## BiLiS2 (R-3m, rhombohedral)
HSE06 results
calculated electronic band gap: 2.0 eV

## Pt2MgBaO6 (P63/mcm, hexagonal), (0001)-oriented surface
r2SCAN results
remark: may be polar
γ_surf: 1.5 J m-2

## alpha-cristobalite silica (P41212, tetragonal), (111)-oriented surface
r2SCAN results
γ_surf: 2.0 J m-2
experimental value: SiO2 (amorphous): mean surface energy 0.27 J/m² (surface enthalpy)

## Ta2KRbO6 (R3m, rhombohedral)
HSE06 results
calculated lowest direct bandgap: 3.73 eV

## Al3Ca3SrSi5 (P-6m2, hexagonal)
r2SCAN results
bulk modulus B0: 61 GPa

## SnAu2Sb (P4/mmm, tetragonal)
r2SCAN results
total magnetic moment per atom: 0.0 μB per atom

## AlMnSi (I4mm, tetragonal), temperature: 300, grain: 20, mass of: Mn, mass: 186.2
Boltzmann equation in r²SCAN+rVV10, with Mn's mass set to 186.2 results
mean phonon thermal conductivity κph for 20 nm grains at 300 K from the Boltzmann transport equation with r2SCAN force constants and an altered mass for one atomic species: 7.40 W/(m·K)

## ZrBa2TeO6 (Fm-3m, cubic), wavelength: 589
HSE06 with independent particles, at long wavelengths results
static refractive index (HSE06, independent-particle approximation): 2.20
Δn(ω→0) (IPA on HSE06 bands): 0.000

## bismuth oxide (Pbcn, orthorhombic)
HSE06 results
formation energy per atom: -1.1 eV atom⁻¹
experimental value: Bi2O3 (α, P21/c): formation enthalpy -571 kJ/mol, or -1.184 eV/atom (298 K)

## InGeSe (R-3m, rhombohedral)
phonons at Γ and the response to a field (r²SCAN+rVV10) results
total (electronic + ionic) dielectric constant passed to AMSET: 11.5
effective POP energy: 24 meV

## Be2B2O5 (C2, monoclinic)
r2SCAN results
total magnetic moment per atom: 0.0 μB per atom

## stannite-type HgCu2SiTe4
r²SCAN+rVV10 results
G-modulus: 24 GPa
Young's modulus: 63 GPa

## rutile copper(II) fluoride (P42/mnm, tetragonal)
HSE06 results
ω_max(Γ) in HSE06 without LO-TO splitting: 499 cm-1
band strength A of the most intense infrared absorption with the HSE06 hybrid functional: 283 km/mol per formula unit
ΣI_IR/V (all modes, HSE06): 15.02 km/mol per Å³
fraction of the total IR intensity in the strongest line (HSE06): 49 %
wavenumber of the most intense infrared band calculated with HSE06: 416 cm-1

## rock-salt silver chloride
r2SCAN results
formation energy per atom: -0.6 eV atom⁻¹
experimental value: formation enthalpy -127.1 kJ/mol (chlorargyrite, 298.15 K)

## ScLu2LaTe6 (Cmc21, orthorhombic)
r2SCAN results
total magnetic moment per atom: 0.0 μB per atom

## barium chromate(V) (C2/c, monoclinic)
r²SCAN+U results
remark: the magnetic order is undecided
site magnetic moment (max.): 0.77 Bohr magnetons
saturation magnetisation μ_0M_s: 0.00 T
ferromagnetic stabilization energy relative to the lowest competing magnetic order: -1 meV per magnetic atom

## Cs4Ta2S11 (Pca21), (010) surface
r²SCAN+rVV10 results
γ_surf: 0.3 J m-2

## Bi17Te2 (R-3m, rhombohedral)
r²SCAN+rVV10 results
theoretical density: 9.46 g/cm³
E_compound − E_competing phases: 9 meV/atom
E_coh: 2.58 eV atom⁻¹
total DOS at the Fermi energy: 0.27 per eV per atom

## CoMn5O4 (P4mm)
r2SCAN results
G-modulus: 51 GPa
Young's modulus: 134 GPa

## AgMgLi2 (Fm-3m, cubic)
r2SCAN results
bulk modulus B0: 36 GPa

## Mo3Al4Mn2Mg2O16 (P63mc, hexagonal)
HSE06 results
remark: the magnetic order is undecided
total magnetic moment per atom: 0.0 μB per atom

## RuHfP (Pnma, orthorhombic)
r2SCAN results
total magnetic moment per atom: 0.0 μB per atom

## LiGaTiGeO6 (P1)
r2SCAN results
calculated lowest direct bandgap: 3.71 eV

## vanadium pentoxide (C2/m, monoclinic), spin polarisation off
r²SCAN+rVV10 results
volume: 12 Å^3/atom
experimental value: V2O5 (C2/m): volume 12.42 Å³/atom (diffraction)

## FeMnS2 (P-3m1, trigonal)
r2SCAN results
G-modulus: 46 GPa
Young's modulus: 118 GPa

## NiMg7O8 (R-3m, rhombohedral)
r²SCAN+U results
G-modulus: 132 GPa
Young's modulus: 315 GPa

## Mo2SiSe2S4 (P-3m1, trigonal), temperature: 300
r²SCAN+rVV10 results
c-axis lattice thermal conductivity at 300 K from the Boltzmann transport equation with r2SCAN: 1.06 W/(m·K)

## Sr3Ge2P2 (P21/m), (001) surface
r²SCAN+rVV10 results
γ_surf: 0.7 J m-2

## Tc2Zr2C3 (C2/m, monoclinic), spin-orbit: if heavy
linear response in r²SCAN results
r2SCAN electron-phonon coupling constant λ including any spin-orbit correction: 0.33

## cadmium telluride (R3m, rhombohedral)
G0W0 with spin-orbit coupling results
calculated electronic band gap: 1.6 eV
experimental value: CdTe (phase not stated): band gap 1.5 eV (unstressed)

## C14H24 (C2/m, monoclinic), (11-2)-oriented surface
r²SCAN+rVV10 results
γ_surf: 0.1 J m-2

## Ca2AgO3 (C2/c)
HSE06 results
calculated electronic band gap: 1.4 eV